First-principles data

Cu3Sn [Cmcm], (010) surface; r2SCAN meta-GGA; adsorption energy of F by r2SCAN -0.206 eV
manganese sulfate [Cmcm, #63]; r2SCAN+U; volume 12.1 Å³ per atom [measured: volume = 12.09 Å³/atom (diffraction)]
ordered Zr0.5Ti0.5C [R-3m, #166], single sulfur impurity atom; r2SCAN meta-GGA; heat of solution of S on C's site -2.21 eV; heat of solution of S on C's site at saturation 0.96 eV; change of volume by one atom of S on C's site 9.6 Å³
As2BaBi [C2/m, #12], Vac_Bi^{0}, Bi-rich growth conditions; r2SCAN+rVV10; formation energy 1.21 eV
Ag8Al8Cd15O32W [I-4, #82]; r2SCAN meta-GGA; formation energy -1.62 eV per atom
AgNi7O48Ta16 [P-1, #2]; r2SCAN+U (remark: the magnetic order is undecided); largest atomic moment 1.72 μB; magnetisation 0.01 T; lead of parallel spins over the best other order -6 meV per magnetic atom
Sr2Zn3O5 [Immm]; HSE06 hybrid DFT; calculated band gap 2.00 eV
Cu12GaSi3 [P4/mmm]; r2SCAN meta-GGA; shear modulus 64 GPa; Young's modulus 170 GPa